At the DFT (r2SCAN) level, Nb₇B₂ (Pmma, orthorhombic) shows a volume of 15.1 Å³ per atom. At the r2SCAN+U level, MgV₄O₁₀ (P1̄, triclinic) shows a volume of 12.1 Å³ per atom. Experiment gives Fe2As (P4/nmm) a volume of 13.10 Å³/atom (diffraction). According to OFR2, Cu2Sb-type Fe₂As has a volume of 13.0 Å³ per atom. According to DFT (r2SCAN), SrCdAlF₇ (P4mm, tetragonal) has a volume of 13.2 Å³ per atom. At the DFT (r2SCAN) level, CaCuAs (P6̄m2, hexagonal) shows a volume of 20.1 Å³ per atom. At the hybrid DFT (HSE06) level, Sc₂IrO₅ (Cm, monoclinic) shows a volume of 11.5 Å³ per atom. According to DFT (r2SCAN), YCu₅O₄ (C2/c, monoclinic) has a volume of 13.1 Å³ per atom. According to r2SCAN+U, ZnFeInO4 (P4122) has a volume of 11.6 Å³ per atom. According to r2SCAN+rVV10, MgWMo₂Se₆ (P1̄, triclinic) has a volume of 20.3 Å³ per atom. Experimentally, CuS2 (P21) has a volume of 15.46 Å³/atom (293 K, diffraction). At the r2SCAN+rVV10 level, CuS2 (P-421m) shows a volume of 18.1 Å³ per atom. According to hybrid DFT (HSE06), ordered Mg₀.₂₅Zn₀.₇₅Te (I4̄2m, tetragonal) has a volume of 30.1 Å³ per atom. At the r2SCAN+rVV10 level, Sn2Nb2O5 (P21/c) shows a volume of 15.3 Å³ per atom. According to r2SCAN+U, Sr₂MoO₄ (Cmce, orthorhombic) (NM calculation) has a volume of 14.1 Å³ per atom. At the r2SCAN+U level, Ni₆Fe₁₀O₂₁ (P3̄, trigonal) shows a volume of 9.9 Å³ per atom. At the r2SCAN+rVV10 level, LaYNiS5 (P-1) shows a volume of 20.5 Å³ per atom. According to r2SCAN+U, TiGeMoO₆ (Pna2₁, orthorhombic) has a volume of 10.3 Å³ per atom.